compound; symmetry; case; functional; result; lab value
HgGaTeI; -; ultrathin sheet; HISS; "calculated largest gap near EF 2.708 eV; calculated gap between the highest occupied and lowest unoccupied levels 2.708 eV"; -
GaSe; C2/m; -; PET-OMAD-S+D3(BJ) (machine-learned potential); atomic volume 22.7 Å³/atom; GaSe (P63/mmc): volume = 24.24 Å³/atom (diffraction)